Simulation summary

DFT (PBEsol) gives SnHgAu2SeTe3 in Cm, no. 8 a wavenumber of the lowest-lying optical phonon at the Brillouin zone centre (negative if imaginary) of 14.01 cm^-1.
DFT (PBEsol) predicts that TaGa2AsO8 in Cmmm, no. 65 (-3.6% biaxial strain in the (010) plane, other dimensions held) has a wavenumber of the lowest-lying optical phonon at the Brillouin zone centre (negative if imaginary) of -108.7 cm^-1, a mean electronic dielectric constant ε_∞ of 4.740 and a static refractive index n(0) averaged over directions of 2.177.
DFT (PBEsol) predicts that ZnCs2O2 in I4/mmm, no. 139 has an elastic stiffness coefficient c13 of 22.42 GPa, an elastic stiffness coefficient c33 of 56.33 GPa, an elastic stiffness coefficient c44 of 5.90 GPa, a ν_VRH of 0.348, a polycrystalline longitudinal elastic wave velocity v_l of 2.835 km s⁻¹ and a transverse sound velocity v_t of the polycrystalline aggregate of 1.367 km s⁻¹.
PET-MAD-S 1.6 (machine-learned potential) predicts that Cs3H2F in P-3m1, no. 164 has a ΔH_f of -1.1 eV/atom.
HSE06 hybrid DFT predicts that MgCd3Se4 in P-43m has a theoretical energy band gap of 2.0 eV.
DFT (PBEsol) predicts that BiAgCaBa in F-43m, no. 216 has a shear modulus (VRH average) of 16.62 GPa, a Hill-averaged Young's modulus of 43.19 GPa, an elastic stiffness coefficient c11 of 62.23 GPa, an elastic stiffness coefficient c12 of 22.77 GPa, an elastic stiffness coefficient c44 of 14.81 GPa and a ν_VRH of 0.300.
HSE06 hybrid DFT gives ilmenite-type LiAsO3 a ΔH_f of -1.7 eV/atom.
rVV10 predicts that SnPt in P6_3/mmc, no. 194 (on the lattice of TiSn) (remark: without LO-TO splitting) has a highest-frequency Γ mode without LO–TO splitting of 138 cm^-1.
DFT-LDA predicts that trigonal BaSi2 in P-3m1, no. 164 (-2.4% uniaxial strain along [11-20]) has a cell volume per atom of 24 Å^3/atom. As measured, unstrained BaSi2 (P-3m1) has a volume of 25.20 Å³/atom (diffraction).
HSE06 hybrid DFT predicts that GaAg2Ca3 in P4/mmm, no. 123 has a cell volume per atom of 26 Å^3/atom.
mTASK gives ordered Zn0.5Hg0.5S in Pmn2_1, no. 31 (-0.75% biaxial strain in the (001) plane) a theoretical direct gap E_g,dir of 1.767 eV.
DFT (PBEsol) predicts that Rb2PbCd2Se4 in C2/m (+3% uniaxial strain along [010], other dimensions held) has a strain energy per atom of 4.244 meV/atom and a uniaxial normal stress (compression negative) of 1.458 GPa.
SCAN+rVV10 gives rock-salt MgSe (+3.6% shear strain between [110] and [001]) a strain energy per atom of 4.068 meV/atom and a σ_shear of 1.783 GPa.
r2SCAN meta-GGA predicts that ordered BaS0.25Se0.75 in Pmmm, no. 47 has an ε_s of 13.
PET-OMAD-S+D3(BJ) (machine-learned potential) gives GaBNAs in P-6m2, no. 187 (-2% biaxial strain in the (0001) plane) (remark: doubtful: it relaxed to a cell whose proportions differ from the given one's by over 8%) a strain energy per atom of 21.18 meV/atom and a mean in-plane stress (negative in compression) of -11.89 GPa.
DFT-LDA gives ordered Sn0.5Ge0.4Si0.1 in Imm2, no. 44 (+2.25% shear strain between [001] and [100]) a DOS within ~0.2 eV of E_F of 0.100 states/eV per atom, a strain energy per atom of 1.649 meV/atom and a σ_shear of 0.846 GPa.
TASK gives TaIr in Cmmm a DOS within ~0.2 eV of E_F of 0.650 states/eV per atom and a Fermi velocity averaged over the Fermi surface of 5.218 10⁵ m/s.
HSE06 hybrid DFT predicts that Zn4Si in I4/m, no. 87 has a ΔH_f of 0.2 eV/atom.
DFT (PBEsol) gives Sc3C2 in R-3m, no. 166 a ΔH_f of -0.5 eV/atom.
r2SCAN meta-GGA gives delafossite AlCuO2 in R-3m, no. 166 a direction-averaged lattice contribution to the thermal conductivity at 300 K of 64.18 W/(m K), a lattice contribution to the thermal conductivity normal to the c axis at 300 K of 58.57 W/(m K), a lattice thermal conductivity κ_L along c at 300 K of 75.39 W/(m K) and a direction-averaged lattice contribution to the thermal conductivity at 300 K with every element isotopically pure of 65.11 W/(m K). As measured, it has a thermal conductivity of 3.5 W/(m K) (delafossite, 298 K, bulk material).
DFT-LDA predicts that SnPb2S2Te in P-3m1, no. 164 (at 4 GPa) has a cell volume per atom of 25 Å^3/atom.
LAK predicts that ZrLuPSe in R3m, no. 160 has a ΔH_f of -1.5 eV/atom.
DFT (PBEsol) predicts that Al3GaC2O2 in Fmm2 (-1.6% uniaxial strain along [010]) has a wavenumber of the lowest-lying optical phonon at the Brillouin zone centre (negative if imaginary) of 174.9 cm^-1.
HSE06 hybrid DFT gives GaCo2Ge in Fm-3m, no. 225 a ΔH_f of -0.1 eV/atom.